First-principles data

NaNCO (R3m) was studied in OFR2, where its hole conductivity effective mass (directional harmonic mean) equals 2.296 m₀.

BeZnSiGeAs4 (C2) (C2 order) was studied in GW (G0W0 from r2SCAN), where its calculated band gap E<sub>g</sub> equals 1.40 eV.

CoNiSi (Pnma) (15 GPa) was studied in PBEsol, where its N(E) within ~0.4 eV of E<sub>F</sub> equals 0.732 states/eV per atom.

BaCo<sub>2</sub>Si (P6<sub>3</sub>/mmc) (biaxially strained by -1.2% in the (0001) plane) was studied in PBEsol, where its unit-cell edge length a equals 3.978 Å, its D<sub>calc</sub> equals 6.194 g cm⁻³, its mean NN distance equals 2.485 Å, its shortest center-to-vertex distance in the Co coordination polyhedron equals 2.309 Å, its longest center-to-vertex distance in the Co coordination polyhedron equals 2.347 Å and its ε<sub>⊥</sub> (normal to the (0001) plane) equals 0.453 %.

Experiment gives Ga2O3 (C2/m) a volume of 10.44 Å³/atom (273 K, diffraction). Within HSE06, Ga<sub>2</sub>O<sub>3</sub> (P6<sub>3</sub>/mmc) is found to have a V/N of 10.2 Å³ per atom.

CuAgB<sub>2</sub>Se<sub>4</sub> (I-4) (biaxially strained by +0.5% in the (001) plane) was studied in HSE06, where its V/N equals 18.1 Å³ per atom.

Within PBEsol, Ta<sub>4</sub>ZrC<sub>4</sub> (I4/m) is found to have a N(E) within ~0.2 eV of E<sub>F</sub> of 0.428 states/eV per atom.

Hf<sub>4</sub>Ru<sub>5</sub>Zn (P4/mmm) was studied in r2SCAN, where its c<sub>33</sub> equals 395.1 GPa, its c<sub>44</sub> equals 83.65 GPa, its Poisson's ratio (Voigt–Reuss–Hill average) equals 0.284, its longitudinal sound speed in the polycrystalline material equals 5.127 km s⁻¹, its polycrystalline transverse sound velocity equals 2.816 km s⁻¹ and its elastic Debye temperature θ<sub>D</sub> equals 369.6 K.

Within LDA, a sheet of ScSb3Se4Te2 (+3% uniaxial strain in its plane, at right angles to a shortest lattice vector, other dimensions held) (remark: doubtful) is found to have an electron affinity χ of 5.05 eV.

Within PBEsol, AlSi<sub>4</sub>Mo<sub>5</sub> (P4/mmm) is found to have a V/N of 14.1 Å³ per atom.

Within LAK, VS (Pnma) (-2.4% biaxial strain in the (010) plane) is found to have a calculated band gap E<sub>g</sub> of 0.00 eV.

Within PBEsol, Cd<sub>2</sub>InBiO<sub>6</sub> (R3) is found to have a V/N of 13.4 Å³ per atom.

Ru<sub>2</sub>CuNiAl<sub>4</sub> (P4mm) was studied in HSE06, where its formation energy from the elements equals -0.71 eV atom⁻¹.

As measured, WC (P-6m2) has a volume of 10.38 Å³/atom (300 K, diffraction). Within r2SCAN, hexagonal WC (P-6m2) is found to have a V/N of 10.5 Å³ per atom.

Within PET-OMat-S (machine-learned potential), TaWMoCo5 (Amm2) is found to have a formation energy from the elements of -0.03 eV atom⁻¹.

Ta2Se3 (P21/m) (+1% uniaxial strain along [100]) was studied in r2SCAN, where its N(E) within ~0.2 eV of E<sub>F</sub> equals 0.394 states/eV per atom.

Within PBEsol, NaP<sub>3</sub>O<sub>8</sub> (C2/m) (uniaxial strain ε = -3% along [001]) is found to have a calculated lowest direct bandgap of 4.555 eV.

Y<sub>4</sub>Ir<sub>7</sub>Pb<sub>6</sub> (Im-3m) (uniaxial strain ε = +0.5% along [001]) was studied in r2SCAN, where its V/N equals 20.6 Å³ per atom.

Within PET-OMat-S (machine-learned potential), CaPd<sub>3</sub>B (Pm-3m) is found to have a shear modulus (VRH average) of 15.04 GPa, an isotropic Young's modulus in the Voigt–Reuss–Hill (VRH) scheme of 43.25 GPa, a c<sub>11</sub> of 180.1 GPa, a c<sub>12</sub> of 85.55 GPa, a c<sub>44</sub> of 5.19 GPa and a Poisson's ratio (Voigt–Reuss–Hill average) of 0.438.

Ta<sub>3</sub>VS<sub>6</sub>Se<sub>2</sub> (P3m1) was studied in r2SCAN (remark: doubtful: a missing or small moment may come from starting with too little spin, or none), where its net spin moment equals 0.08 μ_B/atom.

Within PBEsol, Ag<sub>2</sub>Cu<sub>4</sub>Al (R3m) is found to have a N(E) within ~0.2 eV of E<sub>F</sub> of 0.288 states/eV per atom.

Pb3O4 (Pbam) was studied in TPSS, where its calculated lowest direct bandgap equals 1.660 eV.

Within MACE-MPA-0+D3(BJ) (machine-learned potential), BiGaO<sub>3</sub> (P4mm) is found to have a formation energy from the elements of -1.78 eV atom⁻¹.

Within MACE-MPA-0 (machine-learned potential), In4AlP2As3 (R3m) is found to have a V/N of 27.0 Å³ per atom.